Calculated properties

With PET-OMat-S (machine-learned potential), we obtain for zinc-blende SiGe (-1% uniaxial strain along [001]) an atomic volume of 21.9 A^3/atom.
With PBEsol+D3(BJ), we obtain for AgBGe4N4 [P-43m] (remark: without LO-TO splitting) a highest Γ-point phonon frequency of 1071 cm⁻¹.
With PET-OMat-S (machine-learned potential), we obtain for Sn2PbBi2 intermetallic [I4/mmm] an atomic volume of 32.6 A^3/atom.
With hybrid DFT (HSE06), we obtain for Cd2GeO4 (cadmium orthogermanate) [Pbam] (on the lattice of Cd2SnO4) a calculated VBM–CBM gap of 1.62 eV. As measured, unstrained Cd2GeO4 (amorphous) has an optical gap of 3.4 eV.
With rev-vdW-DF2, we obtain for MnGeTe3 [R-3] (no spin) a density of states N(E) averaged over approximately E_F ± 0.4 eV of 1.259 states/eV per atom and an energy relative to the FM-initialized state of 694.3 meV per Mn atom.
Calculations on Ti5TaSiC3 [P3m1] with DFT (r2SCAN) yield a reflectance at 589 nm of 51.43 %, a n(589 nm) of 3.146, a k at 589 nm of 2.953, a n(193 nm) of 1.690 and a k at 193 nm of 2.245.
Calculations on La2Pt4GaAl3 intermetallic [P-4m2] with DFT (PBEsol) yield a density of states N(E) averaged over approximately E_F ± 0.2 eV of 0.782 states/eV per atom, an elastic stiffness coefficient c11 of 152.1 GPa, an elastic stiffness coefficient c12 of 90.93 GPa, an elastic stiffness coefficient c13 of 125.2 GPa, an elastic stiffness coefficient c33 of 157.2 GPa and an elastic stiffness coefficient c44 of 43.54 GPa.
With DFT (PBEsol), we obtain for Ti2FeCu9 [P4/mmm] (on the lattice of Ti2FeNi9) (remark: doubtful) a magnetic moment per atom of 0.19 μB per atom.
With DFT-LDA, we obtain for AgCu [R-3m] (+1.5% uniaxial strain along [0001]) a density of states N(E) averaged over approximately E_F ± 0.2 eV of 0.290 states/eV per atom and an average Fermi velocity of 12.15 10⁵ m/s.
With DFT-LDA, we obtain for BaCu2S2 [I4/mmm] (+1.5% uniaxial strain along [110], other dimensions held) a calculated VBM–CBM gap of 0.44 eV. Experimentally, unstrained BaCu2S2 (α, Pnma) has a band gap of 2.3 eV.
Calculations on FePdNi intermetallic [Amm2] with DFT (r2SCAN) yield a magnetic moment per atom of 1.37 μB per atom.
With hybrid DFT (HSE06), we obtain for Sc4SnSe3 [Cmmm] an atomic volume of 21.5 A^3/atom.
Calculations on Sc2AgZn intermetallic [Pmma] with MACE-MPA-0 (machine-learned potential) yield a G_H of 35.21 GPa, an E_VRH of 90.08 GPa, a ν_H of 0.279, a longitudinal sound speed in the polycrystalline material of 4.541 km s⁻¹, a transverse wave speed c_T in a polycrystalline solid of 2.514 km s⁻¹ and an elastic-constant Debye temperature T_D of 309.2 K.
Calculations on Ti3MoAl2 intermetallic [Cmmm] (-1.5% biaxial strain in the (100) plane) with DFT (PBEsol) yield an atomic volume of 15.3 A^3/atom.
With vdW-DF3-opt2, we obtain for Al5GaAs5Se [P1] a density of states N(E) averaged over approximately E_F ± 0.4 eV of 0.341 states/eV per atom.
Calculations on TiCo4Al3 intermetallic [P4/mmm] (+2.4% biaxial strain in the (110) plane, other dimensions held) with DFT (r2SCAN) yield an average nearest-neighbor distance of 2.495 Å, a shortest bond length from Co to its first coordination sphere of 2.492 Å and a maximum distance from Co to its first-shell neighbors of 2.535 Å.
Calculations on V3Te2Se4 [Cm] (+2% uniaxial strain along [010], other dimensions held) with optB88-vdW yield a density of states N(E) averaged over approximately E_F ± 0.2 eV of 0.575 states/eV per atom.
With r2SCAN+D3(BJ), we obtain for Au (gold) [Fm-3m] (-2.4% uniaxial strain along [110]) an atomic volume of 17.2 A^3/atom. Measurements on unstrained Au (Fm-3m) find a volume of 16.96 Å³/atom (diffraction).
With DFT (PBEsol), we obtain for AcAuTeO6 [P312] an atomic volume of 15.1 A^3/atom.
With DFT (r2SCAN), we obtain for Ag2CeN2 [P-3m1] a density of states N(E) averaged over approximately E_F ± 0.2 eV of 0.120 states/eV per atom.
With hybrid DFT (HSE06), we obtain for CrPt2Cd [P4/mmm] (on the lattice of CrPt2Ag) a density of states N(E) averaged over approximately E_F ± 0.4 eV of 0.449 states/eV per atom and a highest spin moment of any atom of 3.274 Bohr magnetons.
With DFT (PBEsol), we obtain for the cesium rubidium iron fluoride Cs2RbFeF6 [I4/m] (spins alternating (001) planes) a highest spin moment of any atom of 3.911 Bohr magnetons and an energy difference E − E(FM start) of 0.04 meV per Fe atom.
With hybrid DFT (HSE06), we obtain for Cu4BeZnGe2Se6Te2 [Pm] (+1.6% biaxial strain in the (001) plane, other dimensions held) a calculated direct band gap of 0.427 eV.
Calculations on Hf4TiSSe9 [P3m1] with SG4 (remark: doubtful: it includes the strain energy of another functional's geometry) yield an E_form of -1.26 eV atom⁻¹.